Computed values

Q: What does HSE06@PBE give for the Mg3P2(11-20) surface [P-3m1, trigonal] (10.3 Å slab)?
A: The ionisation energy is 4.77 eV.

Q: What does GGA-PBEsol give for the ordered Ga0.5Al0.5N(11-20) surface [P3m1, trigonal] (9.4 Å slab)?
A: The ionisation energy is 5.87 eV.

Task: estimate the GGA-PBEsol result for the ordered Ba0.5Sr0.5O2(100) surface [Pmn2_1, orthorhombic] (5.1 Å slab).
Answer: ionisation energy 3.38 eV

Task: estimate the r²SCAN result for the ordered Sn0.25Si0.75(11-20) surface [R3m, rhombohedral] (slab thickness 8.1 Å, H-passivated).
Answer: ionisation energy 4.81 eV

Q: What does HSE06@PBE give for the hexagonal CdTe(11-20) surface (11.5 Å slab)?
A: The ionisation energy is 5.76 eV.
In experiments on CdTe (F-43m), the ionisation energy is 5.9 eV (photoemission threshold).

Q: What does GGA-PBEsol give for the CaC2(001) surface [I4/mmm, tetragonal] (15.8 Å slab)?
A: The ionisation energy is 6.08 eV.

Q: What does r²SCAN give for the TiTaO4(110) surface [I4_1md, tetragonal] (9.5 Å slab)?
A: The ionisation energy is 4.60 eV.

Task: estimate the GGA-PBEsol result for a (110) slab of sinoite (Si2N2O) (9.4 Å slab).
Answer: ionisation energy 6.74 eV

Q: What does PW91 give for the (10-10) surface of wurtzite ZnO [P63mc] (14.0 Å film)?
A: The ionisation energy is 5.83 eV.
Experimentally, the (10-10) surface of ZnO (P63mc) has an ionisation energy of 8 eV ((10-10) face).

Task: estimate the MS2 result for a sheet of InGaTe2 (remark: doubtful).
Answer: ionisation energy 5.59 eV

Task: estimate the GGA-PBE result for a (001) slab of ZrO2 (thickness of about 8 Å, with substitution of the outermost Zr by Sn).
Answer: ionisation energy 6.05 eV

Task: estimate the vdW-DF2 result for the (010) surface of NaLiY2Se4 [C2/m] (10.1 Å film).
Answer: ionisation energy 4.63 eV